How well do first-principles methods describe Mn6(PO4)4·H2O (Cc)?

Volume: calculated: r²SCAN+U 11.47 Å³/atom | measured: 11.39 Å³/atom (diffraction); 11.43 Å³/atom (diffraction)